CsAuO2 in Pmmm
functional: r²SCAN
ΔH_f: -0.81 eV atom⁻¹

MgHfO3 in R3c
functional: r²SCAN
ΔH_f: -3.44 eV atom⁻¹

Pb2Fe2O5 in I4/mmm
functional: r²SCAN+U
total magnetic moment per atom: 0.00 μB/atom

BiFeO3 in Pmc21
functional: r²SCAN+U
largest site-resolved magnetic moment: 3.78 Bohr magnetons
saturation magnetization: 0.00 T
energy gain of the FM state over the most stable alternative spin configuration: -186.7 meV per magnetic atom
measured: BiFeO3 (R3c): ordered moment = 3.75 μB (for Fe); BiFeO3 (rhombohedral R3c): saturation magnetisation = 0.0149 T (film, 298 K, weak ferromagnetism, maximum field 30 kOe, substrate contribution subtracted, magnetic hysteresis loop)

NaBe2(BO3)F2 in R32
functional: HSE06
total magnetic moment per atom: 0.00 μB/atom

PbMn2O4 in Ama2
functional: r²SCAN+U
total magnetic moment per atom: 0.00 μB/atom

CsScSe2 in R-3m
functional: r²SCAN+rVV10
density ρ: 4.85 g/cm^3
E_hull (compound itself excluded from the hull): -28 meV atom⁻¹
atomization energy per atom: 4.46 eV atom⁻¹

Fe3SiO5 in P-31m
functional: r²SCAN+U
average volume per atom: 12.9 A^3/atom

inverse Heusler Mn2CoGa in F-43m
functional: PBE
ΔH_f: -0.14 eV atom⁻¹

LiSr2Si3 in Fmmm
functional: PBE
average volume per atom: 24.0 A^3/atom

AgNbO3 in R-3
functional: r²SCAN
average volume per atom: 13.5 A^3/atom
measured: AgNbO3 (Pbcm): volume = 12.15 Å³/atom (292 K, diffraction)

cubic Ba2CaWO6
functional: r²SCAN
density ρ: 6.65 g/cm^3
atomization energy per atom: 6.19 eV atom⁻¹

CaLaMn2O6 in P21/m
functional: r²SCAN
largest site-resolved magnetic moment: 2.98 Bohr magnetons
saturation magnetization: 0.73 T
magnitude of the spin polarization at the Fermi level: 100 %
energy gain of the FM state over the most stable alternative spin configuration: 20 meV per magnetic atom
measured: La0.5Ca0.5MnO3 (alloy, Pnma): ordered moment = 3.08 μB (for Mn, 175 K, re-entrant ferromagnetic phase, cooled in 7 T, warmed in 3 T, neutron diffraction)

(S2IF2)(BF4) in P1
functional: r²SCAN+D3
computed min. direct gap: 2.55 eV

Co2CrBr6 in Pc
functional: a test of r²SCAN+U+rVV10's magnetic order (no splitting calculated)
mean AM spin splitting at the HSE06 level: 0.000 eV

TlAgTeO3 in Iba2
functional: r²SCAN+rVV10
computed electronic band gap: 2.56 eV

PbHgF6 in R-3
functional: PBEsol
ΔH_f: -1.71 eV atom⁻¹

BeSnF4 in P4/n
functional: DD-r²SCANH with spin-orbit coupling
energy by which the lowest direct gap exceeds the band gap with the DD-r2SCANH functional: 0.00 eV

TlPb2ScS4 in Cmmm
functional: PBEsol, harmonic
lowest Γ-point optical phonon frequency (PBEsol, negative if imaginary): 37 1/cm
highest Γ-point phonon frequency without LO-TO splitting (PBEsol): 259 1/cm
lowest phonon frequency at cell-doubling q-points (PBEsol, negative if imaginary): 17 1/cm
PBEsol frequency of the most unstable phonon mode (negative, or 0 if no mode is unstable): 0 1/cm
maximum lattice vibrational frequency at the PBEsol level: 292 1/cm
⟨ω_ph⟩ from PBEsol: 139 1/cm

CaScIr4B4 in F222
functional: r²SCAN
density ρ: 10.43 g/cm^3
atomization energy per atom: 6.66 eV atom⁻¹
D(E_F): 0.37 per eV per atom

Na2CoMnO4 in Imma
functional: the learned potential PET-OMATPES, at its own relaxed structure and not DFT's
MLIP-relaxed volume: 9.85 A^3/atom
E_f (MLIP energies, MLIP-relaxed geometries): -1.772 eV atom⁻¹
MLIP energy above competing phases (MLIP-relaxed structures): 61 meV atom⁻¹

LaPt2Si2 in P4/nmm
functional: r²SCAN
ΔH_f: -1.14 eV atom⁻¹

LiCrPb6S2 in P3m1
functional: PBEsol
computed electronic band gap: 0.00 eV

RbHf2S4 in P21/m, spin polarisation off
functional: r²SCAN+rVV10
average volume per atom: 26.0 A^3/atom